Simulation summary

crystal & space group & system & functional & remark & result & experiment \\
\hline
monoclinic Ti$_{3}$V$_{3}$C$_{2}$N$_{4}$ & C2/m, monoclinic & -2.4% equibiaxial strain in (001) & DFT (PBE) & - & cell parameter a 9.666 Å; cell parameter along the b axis 2.904 Å; cell parameter along the c axis 8.424 Å; ρ 5.777 g/cm^3; mean distance to the closest neighbouring atom 2.032 Å; minimum distance from Ti to its nearest neighbors 2.062 Å & - \\
monoclinic ordered Sn$_{0.2}$Ge$_{0.8}$Se$_{0.2}$Te$_{0.8}$ & Cm, monoclinic & - & HSE06@PBE & - & calculated E$_{g}$ 0.69 eV & - \\
L10 PdZn & P4/mmm & +1.6% uniaxial strain along [001] & DFT (PBEsol) & - & calculated E$_{g}$ 0.00 eV & - \\
trigonal Ba$_{3}$MnNb$_{2}$O$_{9}$ & P$\bar{3}$m1, trigonal & - & PBE+U & - & volume per atom 14.5 Å³ per atom & volume 13.93 Å³/atom (diffraction) \\
CdAl2SnO6 & P-3m1 & - & HSE06 hybrid DFT & - & calculated E$_{g}$ 0.37 eV & - \\
trigonal SiC$_{2}$ & P$\bar{3}$m1, trigonal & +1% equibiaxial strain in (0001) & Tersoff (force field) & - & lowest zone-centre optic mode frequency (negative when imaginary) 264.3 1/cm & - \\
monoclinic FeWSn$_{2}$ & P2$_{1}$, monoclinic & +2.4% equibiaxial strain in (010) & SCAN & - & net magnetization 0.63 μB/atom & - \\
SrAl2HfO6 & P4/mmm & - & SevenNet-l3i5 (machine-learned potential) & - & E$_{form}$ -2.91 eV atom⁻¹ & - \\
trigonal Cs$_{2}$PdC$_{2}$ & P$\bar{3}$m1, trigonal & - & PET-OMat-S (machine-learned potential) & - & volume per atom 30.4 Å³ per atom & volume 29.02 Å³/atom (diffraction) \\
NbReS₈W₂ & Pmm2, #25 & ε_[001] = +0.8%, uniaxial & DFT (PBEsol) & doubtful & conduction-band effective mass 0.68 m₀ & - \\
orthorhombic CoPd$_{2}$Si$_{6}$ & Immm, orthorhombic & - & DFT-LDA & - & volume per atom 14.4 Å³ per atom & - \\
hexagonal ordered Ge$_{0.5}$Sn$_{0.5}$O$_{2}$ & P$\bar{6}$m2, hexagonal & - & MACE-MPA-0 (machine-learned potential) & - & volume per atom 25.5 Å³ per atom & - \\